DFT results

compound; space group; system; method; remark; result; experiment
Mg3N2; P63/mmc; +3% biaxial strain in the (0001) plane; revPBE0; -; computed Eg 3.0 eV; unstrained Mg3N2 (Ia-3): band gap 2.8 eV
MgAl2GeO6; R3, no. 146; using the MgAl2SnO6 cell parameters; EV93; -; "average high-frequency dielectric constant 3.441; static refractive index n(0) averaged over directions 1.855; birefringence (ne − no) -0.034"; -
Be5Ti; P6/mmm, no. 191; using the Be5Hf cell parameters; HISS; -; DOS within ~0.2 eV of EF 0.238 states/eV per atom; -
InAlPSb; Pmm2, no. 25; biaxially strained by -2% in the (001) plane; PBEsol+D3(BJ); -; average volume per atom 26 A^3/atom; -
CdZn5S6; R3m, no. 160; -; DFT-r2SCAN; -; average volume per atom 20 A^3/atom; -
GeBi2Se4; R-3m, no. 166; at a pressure of 1 GPa; DFT (LDA); doubtful: the gap is so narrow that the bands may be crossed or inverted; computed Eg 0.0 eV; -
tetragonal Cu3AsS4; -; uniaxially strained by +1% along [100]; DFT-PBEsol; -; lowest zone-center optical phonon frequency (negative if imaginary) 76.24 cm^-1; -
Fr4Au4Se3S; Imm2, no. 44; -; DFT-PBEsol; -; effective mass of electrons 0.33 m0; -
Ta2MoN3; R32, no. 155; uniaxially strained by +2% along [0001]; HISS; -; computed Eg 0.0 eV; -
orthorhombic LaTaO4; -; uniaxially strained by -1% along [010]; CAM-B3LYP; -; computed minimum vertical band gap 8.091 eV; -
YZnNiPb2; I-4m2, no. 119; -; DFT-r2SCAN; -; "theoretical density 9.398 g/cm3; mean distance to the closest neighbouring atom 2.785 Å; a-axis lattice constant 4.307 Å; cell length c 11.95 Å; Pb-site bond length averaged over the 5 nearest neighbours 2.696 Å"; -
W3Cr5; P4/mmm; on the lattice of V3Cr5; HISS+SOC; -; computed Eg 0.0 eV; -
CdZn3O4; Amm2; -; DFT (LDA); -; average volume per atom 13 A^3/atom; -
BaRh2Sn; R-3m, no. 166; uniaxially strained by -1.5% along [0001]; PBEsol+DMFT; -; "largest long-lived d-shell local moment in the paramagnetic state 0.083 Bohr magnetons; highest instantaneous on-site magnetic moment of the d electrons 1.102 Bohr magnetons; effective mass enhancement 1.153"; -
In5PAs3Sb; Imm2; -; DFT-HSE06; -; computed Eg 0.4 eV; -
PdSnSb; F-43m, no. 216; -; PET-OMat-S (machine-learned potential); -; formation enthalpy -0.3 eV per atom; -